Simulation summary

Task: estimate the DFT-PBE result for orthorhombic HoMo₂Ni₁₀ (Immm, No. 71).
Answer: formation energy -0.15 eV/atom

Q: What does DFT (LDA) give for rhombohedral sodium bismuth sulfide (R3̄m, No. 166) ((0001) biaxial strain, ε = +2.25%)?
A: The theoretical band gap is 1.20 eV.
In experiments on NaBiS2 (alloy, Fm-3m), the band gap is 1.4 eV (nanostructure, optical absorption).

Task: estimate the MACE-MPA-0 (machine-learned potential) result for TiNbAl6 (C2/m) (remark: without LO-TO splitting).
Answer: highest zone-center phonon 351 cm-1

Task: estimate the DFT-r2SCAN result for Ga2Al3PSb4 (R3m) (+2% biaxial strain in the (0001) plane).
Answer: volume 28.2 Å³/atom

Task: estimate the SevenNet-l3i5 (machine-learned potential) result for tetragonal Hf₂Zr₃O₁₀ (I4/mmm, No. 139) (+2.25% biaxial strain parallel to (001), zero out-of-plane strain).
Answer: energy relative to the unstrained cell 21.43 meV/atom and mean in-plane stress, positive in tension 13.29 GPa

Task: estimate the DFT-PBE result for tetragonal Sc₄InN₅ (I4/mmm, No. 139) (remark: without LO-TO splitting).
Answer: highest zone-center phonon 616 cm-1

Task: estimate the PBE+D3 result for rhombohedral Na₃SbSeS₃ (R3m, No. 160) ((0001) biaxial strain, ε = -0.75%) (remark: doubtful).
Answer: electron effective mass 0.79 m_e

Task: estimate the DFT-PBE result for tetragonal HfNbN₂ (I4₁/amd, No. 141).
Answer: density of states within about 0.2 eV of the Fermi level 0.451 states/eV per atom

Task: estimate the DFT-r2SCAN result for tetragonal Cu₂TlTe₂ (I4/mmm, No. 139).
Answer: volume 25.0 Å³/atom

Q: What does PW91 give for monoclinic LiAgP₂S₆ (C2, No. 5) ((010) biaxial strain, ε = -1.5%)?
A: The electron effective mass is 1.86 m_e.

Q: What does DFT-r2SCAN give for tetragonal MoNbCN (P4/mmm, No. 123)?
A: The density is 8.417 g/cm³, the mean distance to the nearest neighbour is 2.184 Å, the lattice constant a is 3.089 Å, the lattice constant c is 4.442 Å and the mean distance from the Mo site to its 6 nearest neighbours is 2.197 Å.

Q: What does DFT-PBEsol give for orthorhombic Ta₂IrCo₅ (Amm2, No. 38)?
A: The volume is 12.2 Å³/atom.

Task: estimate the DFT-PBEsol result for orthorhombic ZrHf₂Nb (Pmm2, No. 25) (remark: doubtful: it includes the strain energy of another functional's geometry).
Answer: formation energy 0.13 eV/atom

Q: What does rev-vdW-DF2 give for tetragonal Pb₄Se₃Te (P4mm, No. 99) (remark: doubtful: the gap is so narrow that the bands may be inverted)?
A: The hole mass (harmonic mean over directions) is 0.229 m_e.

Q: What does MACE-MPA-0 (machine-learned potential) give for tetragonal SrPbTi₂O₆ (I4̄2m, No. 121) (remark: without LO-TO splitting)?
A: The highest zone-center phonon is 773 cm-1.

Q: What does DFT-r2SCAN give for cubic Ir₃Pb (Pm3̄m, No. 221)?
A: The volume is 16.3 Å³/atom.

Task: estimate the GFN1-xTB (tight binding) result for anatase titanium dioxide (I4₁/amd, No. 141).
Answer: lowest optical phonon at the zone centre (negative if imaginary) -77.82 cm⁻¹

Task: estimate the MACE-MPA-0+D3(BJ) (machine-learned potential) result for rhombohedral sodium antimonate (R3c, No. 161).
Answer: formation energy -1.82 eV/atom

Q: What does GFN1-xTB (tight binding) give for monoclinic SnSi₅C₆ (C2, No. 5) (P = 20 GPa)?
A: The hole mass (harmonic mean over directions) is 0.810 m_e.

Task: estimate the PBE+D3(BJ) result for SnMo3Se8 (Imm2).
Answer: formation energy -0.41 eV/atom

Task: estimate the rVV10 result for trigonal MgGe₂ZrO₅ (P3m1, No. 156).
Answer: theoretical band gap 0.85 eV

Q: What does DFT-PBE give for wurtzite InP (P63mc) (+2% biaxial strain in the (0001) plane)?
A: The theoretical smallest direct gap is 0.604 eV.
When InP (P63mc) is measured, the band gap is 1.42 eV (nanostructure, 300 K, photoluminescence).

Task: estimate the RPBE result for tetragonal Ti₂Nb₂VN₅ (I4mm, No. 107).
Answer: volume 10.2 Å³/atom

Q: What does DFT-r2SCAN give for orthorhombic TiV₂NbO₈ (Cmmm, No. 65) ((100) biaxial strain, ε = +2.4%)?
A: The density of states within about 0.4 eV of the Fermi level is 0.327 states/eV per atom, the spin polarisation near the Fermi level is 99.77 %, the largest spin moment on one atom is 1.173 μB and the mean in-plane stress, positive in tension is 12.86 GPa.